Calculated properties

| Formula | Space group | Case | Method | Remark | Result | measured |
|---|---|---|---|---|---|---|
| vacancy-ordered double perovskite Cl₆Cs₂Pt | - | [110] axis strained by +1.6%, remaining dimensions unchanged | DSH | - | calculated direct band gap 5.187 eV | unstrained Cl6Cs2Pt (Fm-3m): optical gap = 2.16 eV (powder) |
| C₁₃H₆F₄O₄Se | P2₁2₁2₁, orthorhombic | - | r2SCAN+D3(BJ) | without LO-TO splitting | highest Γ-point phonon frequency 3247 cm-1 | - |
| Ba₃Bi₄In₂ | C2/m, monoclinic | +0.5% [001] uniaxial strain | PBEsol | - | DOS within ~0.2 eV of EF 0.259 states/eV per atom; strain energy per atom 0.006 meV/atom; uniaxial tensile stress (negative in compression) 0.117 GPa | - |
| Mn₃NaO₆ | C2/m, monoclinic | - | LDA+U | - | magnetization M 1.0 μ_B/atom | - |